First-principles data

According to PBEsol, NaBi2S3F in P21/m has a hole effective mass m<sub>h</sub>* harmonically averaged over directions of 1.310 m_0 and a median photon energy of the optical transitions of 3.804 eV.
According to EAM (force field), orthorhombic FeCoNi<sub>5</sub> in No. 44 has a Hill-averaged shear modulus G<sub>H</sub> of 73.04 GPa, a polycrystalline Young's modulus (Hill) of 191.6 GPa, a Poisson's ratio (Voigt–Reuss–Hill average) of 0.312, a v<sub>L</sub> (polycrystal) of 5.513 km/s, an aggregate shear-wave velocity V<sub>S</sub> of 2.883 km/s and a Θ<sub>D</sub> (elastic) of 431.5 K.
At the HSEsol level, cubic Fe<sub>13</sub>Ge<sub>3</sub> in No. 221 shows a magnetic moment per atom of 2.3 μ_B/atom.
According to r2SCAN, monoclinic TlAsP<sub>2</sub>S<sub>6</sub> in No. 4 has a calculated band gap of 2.3 eV.
At the r2SCAN level, tetragonal Ni<sub>9</sub>ZnBi<sub>2</sub> in No. 123 shows a density of 11.01 g/cm³, a mean NN distance of 2.550 Å, a lattice parameter a of 3.730 Å, a c-axis lattice parameter of 10.97 Å and an avg. NN distance at the Bi site (12 neighbors) of 2.668 Å.
At the r2SCAN level, trigonal TiMnCrO<sub>6</sub> in No. 149 (+2.4% [0001]/[1-100] shear strain) (remark: not the ground state; doubtful: the cells may differ in a second way, such as a distortion that only some of them made, so their differences needn't come from the stated change) shows a mean NN distance of 1.871 Å, a minimum first-shell distance around Ti of 1.918 Å and a largest Ti–ligand distance in the first coordination shell of 2.113 Å.
At the PBEsol level, monoclinic InGeSb in No. 8 shows a K<sub>0</sub> of 57 GPa.
At the PET-MAD-S 1.6 (machine-learned potential) level, LaRuSn in P4/nmm shows a Hill-averaged shear modulus G<sub>H</sub> of 29.24 GPa, a polycrystalline Young's modulus (Hill) of 75.56 GPa, an elastic constant C<sub>11</sub> of 109.8 GPa, an elastic constant C<sub>12</sub> of 80.18 GPa, an elastic constant C<sub>13</sub> of 26.91 GPa and an elastic constant C<sub>33</sub> of 83.14 GPa.
At the HSE06 level, tetragonal V<sub>2</sub>FeIr<sub>9</sub> in No. 123 (remark: not the ground state) shows a volume per atom of 14 Å^3/atom.
At the revTPSS level, rhombohedral Ta<sub>7</sub>W in No. 166 shows a density of states within about 0.2 eV of the Fermi energy of 1.162 states/eV per atom.
At the HSE06 level, rhombohedral Ti<sub>3</sub>NiTe<sub>6</sub> in No. 148 shows a min. optical phonon freq. at Γ (imag. as negative) of 75.87 1/cm.
According to PBEsol, X2-Y<sub>2</sub>SiO<sub>5</sub> (+2% equibiaxial strain in (001), other strain components zero) (remark: doubtful) has a hole effective mass m<sub>h</sub>* harmonically averaged over directions of 1.899 m_0.
According to vdW-DF3-opt1, La2Rh3Ag in R-3m has a volume per atom of 19 Å^3/atom.
At the LC-ωPBE level, rhombohedral Y<sub>3</sub>AlTe<sub>6</sub> in No. 148 (at 1 GPa) shows a calculated band gap of 5.1 eV.
At the PBEsol level, Tl3MnCl5 in I4/mcm shows an elastic constant C<sub>44</sub> of 11.77 GPa, a highest spin moment of any atom of 4.200 μ_B, a Poisson's ratio (Voigt–Reuss–Hill average) of 0.318, a v<sub>L</sub> (polycrystal) of 2.378 km/s, an aggregate shear-wave velocity V<sub>S</sub> of 1.228 km/s and a Θ<sub>D</sub> (elastic) of 136.0 K.
According to vdW-DF2, cubic SrVO3 in Pm-3m has a volume per atom of 12 Å^3/atom. In the lab, it shows a volume of 11.32 Å³/atom (diffraction).
At the r2SCAN level, rhombohedral Sc<sub>4</sub>PdAu<sub>2</sub>Ga in No. 166 shows a ΔE<sub>f</sub> of -0.8 eV/atom.
At the PBEsol level, monoclinic Ag<sub>2</sub>HfS<sub>2</sub>Se in No. 12 (uniaxial [010] strain of +2%, laterally clamped) shows a calculated direct band gap of 1.087 eV.
At the MGGAC level, rhombohedral SrGeF in No. 166 (+6.75% [1-100]/[11-20] shear strain) shows an average electron effective mass of 0.33 m_0.
At the r2SCAN+D3(BJ) level, monoclinic WMoSSe<sub>3</sub> in No. 6 (uniaxial strain ∥ [010]: -0.8%) shows a hole effective mass m<sub>h</sub>* harmonically averaged over directions of 0.865 m_0, an energy relative to the unstrained structure of 0.841 meV atom⁻¹ and a uniaxial stress (tension positive) of -1.613 GPa.
At the PBEsol level, triclinic HfTiZr<sub>2</sub>O<sub>2</sub> in No. 1 shows a density of states within about 0.4 eV of the Fermi energy of 0.406 states/eV per atom.
At the HSE06 level, an ultrathin sheet of ScGeBiTe<sub>4</sub> (both in-plane lattice constants changed by +1.5%) shows a calculated band gap of 1.2 eV.
According to HSE06, rhombohedral ZrTiPt<sub>2</sub>Si<sub>2</sub> in No. 160 has a calculated direct band gap of 2.149 eV, a Hill-averaged shear modulus G<sub>H</sub> of 77.15 GPa, a polycrystalline Young's modulus (Hill) of 202.2 GPa, an elastic constant C<sub>11</sub> of 293.1 GPa, an elastic constant C<sub>12</sub> of 124.3 GPa and an elastic constant C<sub>13</sub> of 116.4 GPa.
At the HSE06 level, orthorhombic Zr<sub>3</sub>AlN in No. 63 (uniaxial strain ∥ [001]: +1.5%) shows a density of states within about 0.2 eV of the Fermi energy of 0.379 states/eV per atom, an energy relative to the unstrained structure of 2.684 meV atom⁻¹ and a uniaxial stress (tension positive) of 3.197 GPa.